Computed values

Formula & Space group & Case & Functional & Volume [Å³/atom] & expt. \\
\hline
Ge$_{4}$SSe$_{2}$Te & P4mm & - & r2SCAN & 23.6 & - \\
Ti$_{6}$AuAs$_{2}$ & P$\bar{6}$2m & - & PBEsol & 16.1 & - \\
Mg$_{3}$ZnSi$_{2}$S$_{8}$ & R$\bar{3}$m & - & PET-OMat-S (machine-learned potential) & 18.9 & - \\
Cu3Au-type TaIr$_{3}$ & - & at 2 GPa & HISS & 14.4 & TaIr3 (Pm-3m) at ambient pressure: volume 14.70 Å³/atom (diffraction) \\